Within SevenNet-0 (machine-learned potential), Cd2 Te3 Zn1 (P3m1) (+0.5% equibiaxial strain in (0001)) is found to have an energy relative to the unstrained cell of 0.294 meV/atom and a mean in-plane stress, positive in tension of 0.280 GPa.

Within HSE06 hybrid DFT, Au2 Ga1 Mn1 (Fm-3m) (at the lattice parameters of MnCu2Ga) is found to have a calculated band gap of 0.0 eV.

N1 W2 (P6_3/mmc) (+3% equibiaxial strain in (10-10)) was studied in PET-MAD-S 1.6 (machine-learned potential), where its energy relative to the unstrained cell equals 34.16 meV/atom and its mean in-plane stress, positive in tension equals 14.70 GPa.

Within r2SCAN+rVV10, B4 Co1 Ni5 Sc2 (Cmmm) is found to have a calculated band gap of 0.0 eV.

Within HSE06 hybrid DFT, Ru1 Ti2 (Cmcm) is found to have a density of states within about 0.2 eV of the Fermi level of 0.572 states/eV per atom.

Within HSE06 hybrid DFT, Ca4SeTe3 (Cmmm) (-3% uniaxial strain along [010]) is found to have a calculated band gap of 2.3 eV.

Ag2 Br6 Te1 (R-3) was studied in rVV10, where its lowest optical phonon at the zone centre (negative if imaginary) equals 22.39 cm⁻¹.

In2 Mg1 O6 Zn2 (R3m) was studied in optPBE-vdW (remark: doubtful: it includes the strain energy of another functional's geometry), where its formation energy equals -1.8 eV per atom.

Within MS-B86bl, L21 MnFe2Ga (remark: not the ground state) is found to have a density of states within about 0.2 eV of the Fermi level of 1.367 states/eV per atom, a mean Fermi velocity of 1.785 10⁵ m/s, a spin polarisation near the Fermi level of -22.40 % and a largest spin moment on one atom of 2.052 μB.

Within optB88-vdW, Br2 Cl4 Cs2 Hf1 (C2/m) (+1% equibiaxial strain in (100)) is found to have a volume of 32 Å³ per atom.

Within r2SCAN meta-GGA, Ge1 Mg1 Se4 Zn1 (I-4) is found to have a density of 4.351 g/cm³, a mean distance to the nearest neighbour of 2.411 Å, a lattice constant a of 5.928 Å, a lattice constant c of 10.39 Å and a mean distance from the Mg site to its 4 nearest neighbours of 2.585 Å.

Cd1 In2 Mg1 Pt2 (P-4m2) (+1% equibiaxial strain in (001)) was studied in rMS-RPBEl, where its calculated band gap equals 0.0 eV.

Cd1 Pt1 Y2 (Fm-3m) was studied in DFT (PBEsol), where its volume equals 22 Å³ per atom.

Within DFT-LDA, Ge4 S1 Se3 Te4 (Cm) is found to have a density of states within about 0.4 eV of the Fermi level of 0.437 states/eV per atom.

Within DFT (PBEsol), Ba1 F4 Mg1 (Cmcm) is found to have a volume of 14 Å³ per atom. When Ba1 F4 Mg1 (Cmc21) is measured, the volume is 14.53 Å³/atom (250 K, diffraction).

Cs1 I3 Pb1 (I4/mcm) was studied in HSE06 hybrid DFT, where its formation energy equals -1.2 eV per atom. Experimentally, Cs1 I3 Pb1 (Pnma) has a formation enthalpy of -538.9 kJ/mol (solution calorimetry in DMSO).

Pt1 Si1 Ti1 (F-43m) (at 3 gigapascals) was studied in DFT (PBEsol), where its volume equals 16 Å³ per atom.

Al3 In4 P6 Sb1 (Cm) was studied in r2SCAN+D3(BJ)-ATM, where its mean electronic relative permittivity equals 9.122 and its long-wavelength refractive index (mean over directions) equals 3.020.

Sc2RuIn (P4/mmm) (at 4.5 GPa) was studied in DFT (PBEsol), where its volume equals 18 Å³ per atom. Experiment gives Sc2RuIn (P4/mmm) at ambient pressure a volume of 19.23 Å³/atom (293 K, diffraction).

Within AM05, Sn2 Sr1 (Pnma) is found to have a calculated band gap of 0.0 eV.

Ge2 Mo3 Sn1 (P3m1) was studied in optB88-vdW, where its density of states within about 0.4 eV of the Fermi level equals 0.810 states/eV per atom, its spin polarisation near the Fermi level equals -4.02 % and its largest spin moment on one atom equals 1.814 μB.

Within r2SCAN meta-GGA, Ga4 P4 S1 Zn1 (R3m) is found to have a lowest optical phonon at the zone centre (negative if imaginary) of 57.56 cm⁻¹, a mean electronic relative permittivity of 8.531 and a long-wavelength refractive index (mean over directions) of 2.921.

Au5 Pt1 (C2/m) was studied in EAM (force field) (remark: without LO-TO splitting), where its highest zone-center phonon frequency equals 226 cm⁻¹.

Ag3 Cu1 (P6_3/mmc) was studied in DFT (PBEsol), where its formation energy equals 0.1 eV per atom.